{"formula": "Sb2O5", "sg": "Fdd2", "case": "+2% biaxial strain in the (001) plane", "xc": "DFT-PBEsol", "remark": "doubtful: two programs disagree under PBEsol", "strain energy E_s [meV per atom]": 2.770, "average in-plane stress (σ_xx + σ_yy)/2 (tensile > 0) [GPa]": 0.925}
{"formula": "PbCaSO₆", "sg": "P312", "xc": "DFT-HSE06", "remark": "without LO-TO splitting", "top zone-centre optical mode [cm⁻¹]": 752}
{"formula": "Ti₆BSb₂", "sg": "P-62m", "xc": "rev-vdW-DF2", "D(E) averaged from about 0.2 eV below to about 0.2 eV above E_F [states/eV per atom]": 0.489}
{"formula": "HgAg₂GeS₄", "sg": "I-42m", "case": "(001)-plane biaxial strain: -2%", "xc": "PET-OMAD-S (machine-learned potential)", "strain energy E_s [meV per atom]": 2.942, "average in-plane stress (σ_xx + σ_yy)/2 (tensile > 0) [GPa]": -1.061}
{"formula": "Cd3HgTl4Cl4", "sg": "I-42m", "case": "-1.2% biaxial strain in the (001) plane", "xc": "r2SCAN+SOC", "calculated band gap [eV]": 0.00}
{"formula": "ordered Cd₀.₅Zn₀.₅Se", "sg": "R3m", "case": "(0001)-plane biaxial strain: -2%", "xc": "SevenNet-l3i5 (machine-learned potential)", "mean atomic volume [Å3/atom]": 26.1}
{"formula": "Ba2GaSbO6", "sg": "Fm-3m", "xc": "DFT-r2SCAN", "formation energy [eV per atom]": -2.42}
{"formula": "ZnTi₃N₂", "sg": "P6₃/mmc", "xc": "PBEsol+DMFT", "largest screened d-shell local moment in the paramagnetic phase [μ_B]": 0.131, "max. d-shell μ_inst [μ_B]": 1.544, "quasiparticle mass renormalisation": 1.191}
{"formula": "ordered Zn₀.₅Hg₀.₅Se₀.₂₅Te₀.₇₅", "sg": "P3m1", "case": "(10-10)-plane biaxial strain: -2.4%", "xc": "Stillinger-Weber (force field)", "wavenumber of the lowest-lying optical phonon at the Brillouin zone centre (negative if imaginary) [cm⁻¹]": 32.05}
{"formula": "D022 Ni₃Ta", "case": "(001)-plane biaxial strain: -3.6%", "xc": "DFT-r2SCAN", "mean atomic volume [Å3/atom]": 11.6, "experiment": "unstrained Ni3Ta (I4/mmm): volume = 12.26 Å³/atom (diffraction)"}
{"formula": "SnAu₄Sc", "sg": "F-43m", "xc": "DFT-r2SCAN", "crystallographic density D_x [g/cm³]": 13.26, "avg. NN distance r_NN [Å]": 2.916, "lattice parameter along the a axis [Å]": 7.812, "Au–neighbour distance averaged over the 6 closest atoms [Å]": 2.762}
{"formula": "B1 magnesium selenide", "case": "+3.6% [110]/[001] shear strain", "xc": "evGW@r2SCAN", "calculated band gap [eV]": 3.24, "experiment": "unstrained MgSe (zincblende, F-43m): band gap = 4.0 eV"}
{"formula": "Sr₃BPO₃", "sg": "P6₃/mmc", "xc": "DFT (LDA)", "mean atomic volume [Å3/atom]": 18.1, "experiment": "volume = 19.02 Å³/atom (diffraction)"}
{"formula": "Hf₂GeN₄", "sg": "I-42d", "case": "+2.4% uniaxial strain parallel to [001]", "xc": "DFT-PBEsol", "strain energy E_s [meV per atom]": 5.172, "uniaxial stress (tension positive) [GPa]": 5.354}
{"formula": "ZnLi3", "sg": "I4/mmm", "xc": "OFR2", "calculated band gap [eV]": 0.00}
{"formula": "SrNaSCl", "sg": "R3m", "xc": "DFT-HSE06", "calculated band gap [eV]": 4.32}